First-principles data

Task: estimate the r2SCAN+U result for FeAsO₄ (P3₁21).
Answer: net magnetic moment μ 0.00 μB/atom

Task: estimate the r²SCAN result for Ti₆CSb₂ (I4/mmm).
Answer: net magnetic moment μ 0.00 μB/atom

Q: What does r2SCAN+U+rVV10 give for K₂VCl₄ (I4/mmm)?
A: The net magnetic moment μ is 0.00 μB/atom.

Task: estimate the r²SCAN result for Sc₃Ag₂ (P4/mmm).
Answer: net magnetic moment μ 0.00 μB/atom

Q: What does r²SCAN give for ZrNi₆Al (P4/mmm)?
A: The net magnetic moment μ is 0.06 μB/atom.

Task: estimate the r²SCAN result for Ti4Fe5Ga (P4/mmm).
Answer: net magnetic moment μ 0.00 μB/atom

Task: estimate the r2SCAN+U result for CaFeSnF₆ (P4₂nm).
Answer: net magnetic moment μ 0.44 μB/atom

Task: estimate the r²SCAN result for MnSc2Se4 (Fd-3m).
Answer: net magnetic moment μ 0.00 μB/atom
In experiments on MnSc2Se4 (Fd-3m), the saturation moment per atom is 0.6786 μB (single crystal, in a saturating field, 0.5 K, pulsed-field magnetization to 23 T).

Q: What does r2SCAN+U give for KCoCl₃ (P6₃/mmc)?
A: The net magnetic moment μ is 0.00 μB/atom.

Task: estimate the r²SCAN result for MnGa2SeS3 (P1).
Answer: net magnetic moment μ 0.00 μB/atom

Task: estimate the r²SCAN result for TiFeNi₂ (P4/mmm).
Answer: net magnetic moment μ 0.47 μB/atom

Q: What does r2SCAN+rVV10 give for YC (C2/m)?
A: The net magnetic moment μ is 0.10 μB/atom.